{"formula": "ordered Mo0.75W0.25Se2", "case": "2D form", "xc": "PBEsol", "IP [eV]": 5.30}
{"formula": "AlCu3 (100)", "sg": "Pmmn", "case": "4.2 Å film", "xc": "PBEsol", "density of electronic states g(E) within roughly 0.2 eV on either side of the Fermi level [states/eV per atom]": 0.429}
{"formula": "ordered WS1.5Se0.5", "sg": "P-3m1", "xc": "PBE+D3(BJ)", "computed maximum bandgap in the neighbourhood of the Fermi energy [eV]": 0.700, "computed energy gap between occupied and unoccupied states [eV]": 0.700}
{"formula": "GaAlS3", "sg": "C2/m", "case": "(001) surface, 20.6 Å film", "xc": "PET-OMat-S+D3(BJ) (machine-learned potential)", "surface energy γ [J m-2]": 0.86}
{"formula": "GeSiO4", "sg": "C2221", "case": "Al substituting for Ge, 1 in 4", "xc": "PBE", "total magnetization of the cell [Bohr magnetons]": 1, "largest local magnetic moment (spin contribution) [Bohr magnetons]": 0.191}
{"formula": "WSTe", "sg": "Pm", "xc": "PBE+D3(BJ)", "average volume per atom [Å^3/atom]": 21.3}
{"formula": "Ni2FeMn (100)", "sg": "I-4m2", "case": "7.0 Å film", "xc": "LDA", "remark": "not the ground state; doubtful: it includes the strain energy of another functional's geometry", "surface energy γ [J m-2]": 3.23}
{"formula": "MnBi2Te4", "sg": "R-3m", "xc": "MACE-MPA-0+D3(BJ) (machine-learned potential)", "average volume per atom [Å^3/atom]": 30.5, "expt.": "volume 31.69 Å³/atom (diffraction)"}